Calculated properties

We ran TASK on BiVO₂(SeO₃)₂ in P2₁/c (r2SCAN-optimized structure) and found that its calculated energy gap is 2.78 eV.

We ran BLYP on calcite-type FeCO₃ and found that its calculated energy gap is 0.30 eV.

We ran PBE0 on YPtSb in F4̄3m (r2SCAN-optimized structure) and found that its calculated direct band gap is 1.38 eV. In the lab, it shows a band gap of 0.16 eV (high-temperature resistivity).

We ran BLYP on β-CdP₂ in P4₃2₁2 and found that its ε∞ is 10.1. As measured, CdP2 (tetragonal) has an electronic permittivity of 7.7 (single crystal, along c, 300 K, infrared reflectivity oscillator fit).

When CsCl-type TlBr is calculated with DFT (PBEsol), the TO(Γ) frequency is 38.3 cm^-1. As measured, it has a zone-centre TO phonon of 43 cm⁻¹ (infrared reflectivity oscillator fit).

When wakefieldite-(Nd) (NdVO₄) is calculated with vdW-DF2, the volume per atom is 15.4 Å³ per atom. In experiments on it, the volume is 14.39 Å³/atom (diffraction).

When rock-salt YSb in Fm-3m is calculated with SCAN, the volume per atom is 29.8 Å³ per atom. When YSb (Fm-3m) is measured, the volume is 29.28 Å³/atom (diffraction).

We ran vdW-DF3-opt2 on Fe₂As in P4/nmm and found that its effective isotropic shear modulus μ is 40.8 GPa, its E (polycrystalline average) is 113 GPa, its orientation-averaged Poisson's ratio is 0.380, its stiffness matrix element C11 is 206 GPa, its stiffness matrix element C12 is 96.8 GPa and its stiffness matrix element C13 is 135 GPa.

We ran DFT (r2SCAN) on L21 Ni₂ZrSn and found that its E_f is -0.49 eV atom⁻¹.

When rutile MnF₂ is calculated with PBE+U (remark: in its own antiferromagnetic order), the magnetic moment per atom is 0.00 μB per atom.

We ran LAK on Pb2V2O5(SeO3)2 in P-1 (on the r2SCAN structure) and found that its calculated direct band gap is 2.76 eV.

We ran r²SCANh on BaGd₂CuO₅ in Pnma and found that its calculated energy gap is 2.93 eV.